Formula & Symmetry & Case & Theory & Remark & Result & measured \\
\hline
RaCrS2 & P4/nmm & ferromagnetic & r2SCAN & - & lattice parameter along the a axis 4.678 Å; c-axis lattice parameter 9.313 Å; mass per unit volume 5.577 g/cm³; average nearest-neighbour interatomic distance 2.643 Å & - \\
ordered In0.2Sc0.8N & I4/m & - & LAK & - & hole eff. mass (directional harmonic avg.) 0.473 m_0 & - \\
Cs2TlCl5 & I4mm & - & PET-OMAD-S (machine-learned potential) & - & cell volume per atom 35.6 Å^3/atom & Cs2TlCl5 (Pnma): volume 32.49 Å³/atom (diffraction) \\
Cr2Ir & Cmcm & +1.5% equibiaxial strain in (001) & r2SCAN & - & strain-induced change in total energy 6.715 meV per atom; mean in-plane stress (negative in compression) 5.560 GPa & - \\
H2VO3 & C2/c & ferromagnetic & r²SCAN+D3(BJ) & - & cell volume per atom 8.3 Å^3/atom & - \\
defect chalcopyrite HgIn2Te4 & - & - & HSE06@PBE & - & calculated smallest valence-to-conduction band gap at the same k-point 1.156 eV & band gap 0.86 eV \\
BiSb2Te4 & R-3m & - & BEEF-vdW & - & ΔEf -0.09 eV per atom & - \\
MgGeS3 & Pnma & - & GW (G0W0@r²SCAN) & - & photon energy at which the absorption coefficient reaches 10 μm⁻¹ 1.802 eV; spectral reflectance at 589 nm 38.84 %; refractive index at a wavelength of 589 nm 3.974; extinction coefficient at 589 nm 1.118; refractive index at a wavelength of 193 nm 2.588; extinction coefficient at 193 nm 1.992 & - \\
V2Al & I4/mcm & - & HSE06 & - & net spin moment 0.36 Bohr magnetons per atom & - \\
3R-NbS2 & R3m & +3% uniaxial strain along [11-20], other dimensions held & GFN1-xTB (tight binding) & doubtful: it relaxed to a cell whose proportions differ from the given one's by over 8% & calculated energy band gap 0.00 eV & unstrained NbS2 (P63/mmc): band gap 0 eV (a metal, no gap) \\
Ge2H6Cl5SeTa & Cmc21 & - & LDA & - & calculated smallest valence-to-conduction band gap at the same k-point 2.393 eV & - \\
Ca2Au5Al2 & P4/mmm & - & LDA & - & min. optical phonon freq. at Γ (imag. as negative) 38.11 cm⁻¹ & - \\